Calculations on NaFe4S4 in P1 with HSE06 hybrid DFT yield a theoretical band gap of 0.87 eV. Calculations on Cs3TaS4 in P213 with DD-r2SCANH with spin-orbit coupling yield a theoretical band gap of 5.13 eV. With r2SCAN+rVV10, we obtain for BiAl4Se5 in Amm2 a theoretical band gap of 1.30 eV. With r2SCAN+rVV10, we obtain for Cs2LiAgCl6 in I4/mmm a theoretical band gap of 0.64 eV. Calculations on CuSi2P3 in Imm2 with HSE06 with spin-orbit coupling yield a theoretical band gap of 0.27 eV. With r2SCAN+rVV10, we obtain for NaScZr2Se6 in P-31m a theoretical band gap of 0.99 eV. Calculations on chalcopyrite MgSiAs2 in I-42d with HSE06 hybrid DFT yield a theoretical band gap of 1.78 eV. Experiment gives MgSiAs2 (I-42d) a band gap of 1.83 eV. With evGW0, we obtain for Rb7Br9 in P2/m a theoretical band gap of 5.39 eV. Calculations on Cs2PtC2 in P-3m1 (start: HSE06) with GW (G0W0@HSE06) yield a theoretical band gap of 2.55 eV. Calculations on LaBiS3 in Pnma with HSE06+D3 yield a theoretical band gap of 1.86 eV. Calculations on Zr2AgB2 in P63/mmc with r2SCAN meta-GGA yield a theoretical band gap of 0.00 eV. With HSE06 hybrid DFT, we obtain for hexagonal graphite (carbon) a theoretical band gap of 0.00 eV. Experimentally, it has a band gap of 0.0 eV (graphite, 0 K). With r2SCAN meta-GGA, we obtain for BaGd2F8 in C2/m a theoretical band gap of 6.33 eV. With r2SCAN meta-GGA, we obtain for K2Li3FeO4 in P21/c a theoretical band gap of 2.65 eV. With HSE06 hybrid DFT, we obtain for Ba3Lu2O5Cl2 in I4/mmm a theoretical band gap of 5.14 eV. With HSE06 hybrid DFT, we obtain for Cs4V2O7 in C2/m a theoretical band gap of 5.13 eV. Calculations on LuTi2B6 in P6/mmm with r2SCAN meta-GGA yield a theoretical band gap of 0.00 eV. With r2SCAN+U, we obtain for BiFe3O3(TeO3)3 in R3c a theoretical band gap of 3.02 eV. Calculations on Cs2ThBr6 in P-3m1 with HSE06 hybrid DFT yield a theoretical band gap of 5.26 eV. With an optimally tuned hybrid with spin-orbit coupling, we obtain for cesium lead tribromide in Pmmn a theoretical band gap of 4.79 eV. Calculations on Mg2BeH6 in P-1 with HSE06 hybrid DFT yield a theoretical band gap of 4.26 eV. Calculations on bismuth pentafluoride in C2/c with HSE06 hybrid DFT yield a theoretical band gap of 4.27 eV. With DFT (PBE), we obtain for TiWC2 in R-3m a theoretical band gap of 0.00 eV. With DFT (PBE), we obtain for Rb2Na2CdBi2 in R-3m a theoretical band gap of 0.00 eV.